Simulation summary

TaW₂Al₆ (C222, No. 21) by OFR2 -> calculated band gap 0.00 eV
WOCl2 (C2/m), at 1.5 GPa by r2SCAN+rVV10 -> density of states within about 0.2 eV of the Fermi level 0.238 states/eV per atom
Mg₈TiSi₃Se₁₆ (Pm, No. 6) by DFT-r2SCAN -> mean distance from the Se site to its first shell of neighbours 2.490 Å
CrCo₂Ir₂ZnGa₂ (P4mm, No. 99) by DFT-r2SCAN -> net moment 0.42 μB/atom
Nb₃Ru₄In (R3̄m, No. 166), ε_biax = +0.75% in the (0001) plane by r2SCAN+D3(BJ)-ATM -> volume 15.9 Å³/atom
HfTi₃N₂ (P4mm, No. 99), uniaxial [001] strain of +1.5% by DFT-HSE06 -> density of states within about 0.2 eV of the Fermi level 0.334 states/eV per atom, energy relative to the unstrained cell 2.092 meV/atom, uniaxial stress, positive in tension 3.422 GPa
ZnCuHf₂O₆ (R3, No. 146) by MACE-MPA-0 (machine-learned potential) -> elastic constant C11 229.9 GPa, elastic constant C12 181.0 GPa, elastic constant C13 96.37 GPa, elastic constant C33 208.8 GPa, elastic constant C44 -45.02 GPa
Ti₆C₃S₂ (C2/m, No. 12), ε_biax = -1% in the (100) plane by HSEsol -> calculated band gap 0.00 eV
CCl2OS (P21/c) by SevenNet-l3i5+D3(BJ) (machine-learned potential) (remark: doubtful: it relaxed to a cell whose proportions differ from the given one's by over 8%) -> volume 23.1 Å³/atom; vs experiment: volume 22.16 Å³/atom (130 K, diffraction)
Pb₆Si₃C (I4̄m2, No. 119) by TM (remark: doubtful: it includes the strain energy of another functional's geometry) -> energy of formation 0.57 eV/atom
CuGe₄Se₃Te₂ (I4mm, No. 107), at p = 2 GPa by PET-OMat-S (machine-learned potential) -> volume 22.8 Å³/atom
Pd2Ni2SnGe (C2/m) by DFT-PBEsol -> elastic Debye temperature 245.2 K
Ba₂GaVO₆ (Fm3̄m, No. 225) by DFT-PBEsol -> shear modulus (Hill average) 95.58 GPa, Young's modulus (Hill average) 241.3 GPa, elastic constant C11 256.8 GPa, elastic constant C12 125.6 GPa, elastic constant C44 123.0 GPa
TlNiAlF₆ (P312, No. 149), ε_biax = +1.2% in the (0001) plane by PBEsol+U -> net moment 0.22 μB/atom
Cs₂TlAs (Amm2, No. 38) by DFT-r2SCAN -> mean electron mass 0.68 m_e
barium zincate (P3₁21, No. 152), uniaxial [0001] strain of +2% by rigid-ion Morse (force field) -> energy relative to the unstrained cell 1.280 meV/atom, uniaxial stress, positive in tension 1.194 GPa